First-principles data

Crystal; Space group; Functional; Result; lab value
Ba4 F17 Y3; R-3, #148; HSE06; "calculated direct gap E_g^dir 8.59 eV; calculated band gap with SOC 8.58 eV"; -
In2 Se3; Cm, #8; HSE06; "calculated direct gap E_g^dir 1.60 eV; calculated band gap with SOC 1.21 eV"; In2 Se3 (phase not stated): smallest direct gap = 1.42 eV (direct), band gap = 1.3 eV (indirect, bulk)
S1 Sn1; P21/m, #11; r2SCAN+rVV10; calculated direct gap E_g^dir 0.99 eV; S1 Sn1 (alpha-S1 Sn1, orthorhombic Pnma): smallest direct gap = 1.39 eV (single crystal, 27 K, spectroscopic ellipsometry)
F1 I13 Nb6; Aea2, #41; r2SCANh; "calculated direct gap E_g^dir 1.12 eV; calculated band gap with SOC 1.12 eV; calculated density 4.98 g/cm3"; -
Bi4 I1 O16 Ta3; P1, #1; HSE06; "calculated direct gap E_g^dir 3.75 eV; calculated band gap with SOC 3.27 eV"; -
Ca2 F4 Li1 Lu2 Na1 O8 Si2; P21, #4; HSE06; calculated direct gap E_g^dir 6.78 eV; -
Mg2 O1 S1; Pmmn, #59; HSE06; calculated direct gap E_g^dir 4.37 eV; -
F4 In1 O2 Sb1; P2/c, #13; HSE06; "calculated direct gap E_g^dir 3.33 eV; calculated band gap with SOC 3.33 eV"; -
Cd1 Co1 S2; Pna21, #33; HSE06; "calculated direct gap E_g^dir 3.24 eV; calculated band gap with SOC 3.04 eV"; -
Al1 Lu1 O3; Pnma, #62; HSEsol; "calculated direct gap E_g^dir 7.87 eV; calculated density 8.54 g/cm3; E_compound − E_competing phases -9 meV atom⁻¹"; density = 8.34 g/cm³ (perovskite, single crystal)
TlLuF6; R-3; HSE06; calculated direct gap E_g^dir 6.29 eV; -
Br4 Ge1 Rb2; P-1, #2; r2SCAN; calculated direct gap E_g^dir 3.84 eV; -
Co3 Cs8 Mn1 N14 Re2 W2; P1, #1; HSE06; calculated direct gap E_g^dir 2.09 eV; -
alpha-P4S4; -; HSE06; calculated direct gap E_g^dir 2.94 eV; -
Ca4ScGa3O10; P21/c; HSE06; "calculated direct gap E_g^dir 4.15 eV; calculated density 4.21 g/cm3; E_compound − E_competing phases 22 meV atom⁻¹"; -
BeZn2Si3As6; Fdd2; HSE06; calculated direct gap E_g^dir 1.68 eV; -
Rb2TeCl2F4; P-1; HSE06; "calculated direct gap E_g^dir 5.24 eV; calculated band gap with SOC 5.07 eV"; -
TlGaO3; P63/mmc; HSE06; "calculated direct gap E_g^dir 2.00 eV; calculated band gap with SOC 1.84 eV; calculated density 8.79 g/cm3; E_compound − E_competing phases 30 meV atom⁻¹"; -
zinc-blende BeTe; -; HSE06; "calculated direct gap E_g^dir 4.47 eV; calculated band gap with SOC 2.35 eV; calculated density 5.07 g/cm3; E_compound − E_competing phases -500 meV atom⁻¹"; smallest direct gap = 4.1 eV (298 K), band gap = 2.8 eV (zinc blende, 300 K, indirect, optical reflection), density = 5.09 g/cm³
K2 S4 Zn1 Zr1; Cm, #8; HSE06; "calculated direct gap E_g^dir 1.91 eV; calculated band gap with SOC 1.91 eV"; -
K2 Mo3 S4; R-3, #148; HSE06; "calculated direct gap E_g^dir 1.02 eV; calculated band gap with SOC 0.86 eV"; -
fluorite-type MgF2; Fm-3m; HSE06; calculated direct gap E_g^dir 9.42 eV; MgF2 (P42/mnm): band gap = 12.4 eV (reflectance)
Li1 S1 Sb1 Se1; Pnma, #62; HSE06; calculated direct gap E_g^dir 2.04 eV; -
Na3SbO4; P2/c; PBEsol; calculated direct gap E_g^dir 2.32 eV; -